CaHfTa2O8 (space group P2), -2.4% uniaxial strain along [001]
functional: PBE
calculated electronic band gap: 4.10 eV

κ-Al₂O₃
functional: HSE06@PBE
calculated electronic band gap: 6.70 eV
expt.: Al2O3 (α, R-3c): band gap 8.8 eV (300 K)

MoSe₂, 2D slab
functional: GFN1-xTB (tight binding)
calculated electronic band gap: 1.30 eV

cubic BiNa₃
functional: GLLB-SC
calculated electronic band gap: 0.67 eV
expt.: BiNa3 (monolayer (single triple layer), (001) oriented, P63/mmc): band gap 0.44 eV (monolayer, film, 5 K, scanning tunnelling spectroscopy)

NiPd (space group R3̄m, No. 166), under uniaxial strain of -1% in the [112̄0] direction
functional: PBE
calculated electronic band gap: 0.00 eV

TiSnPb₂O₆ (space group P4mm, No. 99)
functional: PBE0
calculated electronic band gap: 3.72 eV

SiO₂ (space group Cc, No. 9)
functional: HSE06@PBE
calculated electronic band gap: 7.42 eV
expt.: SiO2 (quartz, P3121): band gap 9.0 eV (approximate)

Ta₃CB₂ (space group Amm2, No. 38), with the lattice vectors of Ta₃CN₂
functional: r²SCAN+rVV10
calculated electronic band gap: 0.00 eV

AgCuAl2 (space group R3m), +2% biaxial strain in the (11-20) plane
functional: PBE
calculated electronic band gap: 0.00 eV

Cu₆Na₃K₃As₄ (space group Cm, No. 8), (001) biaxial strain, ε = -0.75%
functional: PBE
calculated electronic band gap: 0.74 eV

Sn₂Ge₂SeSTe₂ (space group Pm, No. 6), (001) biaxial strain, ε = -1.5%
functional: LDA
calculated electronic band gap: 0.00 eV

GeSi₂ (space group Imma, No. 74), pressure: 3 GPa
functional: PBE0@PBE
calculated electronic band gap: 1.58 eV

In₅CuSe₈ (space group P4̄2m, No. 111), (001) biaxial strain, ε = +2%
functional: HSEsol
calculated electronic band gap: 1.00 eV
expt.: In5CuSe8 (P-42m): band gap 1.32 eV (film)

InGaZnO4 (space group R3m), +1.6% biaxial strain in the (0001) plane
functional: RPBE
calculated electronic band gap: 1.31 eV
expt.: unstrained InGaZnO4 (R-3m): band gap 3.5 eV (single crystal)

ZnMg₃O₄ (space group P4/mmm, No. 123), under uniaxial strain of -3% in the [001] direction
functional: HSE06@PBE
calculated electronic band gap: 5.05 eV

HfZrGe2O8 (space group I-4), -1.5% biaxial strain in the (001) plane
functional: PBE
calculated electronic band gap: 4.07 eV

Mo₄SSe₇ (space group Pm, No. 6), (001) biaxial strain, ε = +1.5%
functional: HSE06@PBE
calculated electronic band gap: 1.18 eV

Ni₂CoPtGe₂Si₂ (space group Pm, No. 6)
functional: rSCAN
calculated electronic band gap: 0.00 eV

spinel Zr₃N₄
functional: rSCAN
calculated electronic band gap: 0.95 eV
expt.: Zr3N4 (cubic Th3P4 type, I-43d): band gap 1.6 eV (direct; spectroscopy combined with theory, soft X-ray spectroscopy)

ReVS₄ (space group P6̄m2, No. 187), +3% (0001) biaxial strain, out-of-plane dimension fixed
functional: PBE+D3(BJ)
calculated electronic band gap: 0.00 eV

NbCuO₃ (space group R3̄c, No. 167)
functional: PBE+D2
calculated electronic band gap: 0.33 eV
expt.: NbCuO3 (C2/m): band gap 2.0 eV

CdAg₂Sn (space group Fm3̄m, No. 225), pressure: 12 GPa
functional: PBE
calculated electronic band gap: 0.00 eV

NbTaN₂ (space group P6̄, No. 174)
functional: revTPSS
calculated electronic band gap: 0.00 eV

ZnNiO2 (space group R-3m), on the lattice of CdNiO2
functional: LDA
calculated electronic band gap: 0.21 eV